First-principles data

1. Al3V3N8 (#166), -4.5% biaxial strain in the (0001) plane: DFT-PBE atomic volume 9.3 A^3/atom
2. CdMnCl4, isolated sheet, +2% uniaxial strain in its plane, at right angles to a shortest lattice vector: DFT-PBEsol ionization energy 6.19 eV
3. Ru3Al (#71): PET-MAD-S 1.6 (machine-learned potential) ΔH_f -0.14 eV atom⁻¹
4. ZrO2 (I4/m): WC atomic volume 14.2 A^3/atom [experiment: ZrO2 (P21/c): volume 11.74 Å³/atom (diffraction)]
5. K2HgO2 (#139), -3% biaxial strain in the (110) plane: DFT-PBE calculated E_gap 2.12 eV
6. t-HfO2: DFT-PBEsol a-axis length 3.567 Å, lattice parameter c 5.166 Å, ρ_calc 10.63 g/cm3, ⟨d_NN⟩ 2.061 Å [experiment: HfO2 (tetragonal, P42/nmc): density 10.1 g/cm³]
7. PbSiP2 (#156), -1.6% biaxial strain in the (0001) plane: PBE+D3(BJ) strain component in the direction normal to (0001) 0.483 %
8. CoIr2Si6 (#164), on the lattice of CoNi2Si6: DFT-PBEsol ⟨d_NN⟩ 2.265 Å, mean distance between the iridium site and the 8 closest atoms 2.355 Å
9. Mg2Mn3O8 (#12): WC net magnetization 0.69 μ_B/atom
10. PdTe2 (P-3m1): MACE-MPA-0 (machine-learned potential) (remark: without LO-TO splitting) maximum zone-center phonon frequency (no LO-TO splitting) 154 cm⁻¹
11. ordered Sn0.5Ge0.5Se2 (#164), -1.2% uniaxial strain along [0001]: rev-vdW-DF2 atomic volume 24.2 A^3/atom
12. KAgTe (#129), +1.5% uniaxial strain along [100]: HSE03 calculated minimum vertical band gap 1.423 eV
13. zinc-blende SnC (F-43m): DFT-PBEsol atomic volume 15.9 A^3/atom
14. Ti2VCN2 (P-3m1): PW91 (remark: doubtful) calculated E_gap 0.00 eV
15. ordered Sn0.5Ge0.25Si0.25O2 (#10): DFT-PBEsol harmonic average of the effective mass of holes over crystal directions 1.360 m_0, Voigt–Reuss–Hill shear modulus 115.3 GPa, modulus of elasticity (Hill average) 295.3 GPa
16. GaAlO3 (Cm), +2% biaxial strain in the (001) plane: MACE-MPA-0 (machine-learned potential) strain energy 8.970 meV per atom, mean in-plane stress (negative in compression) 6.852 GPa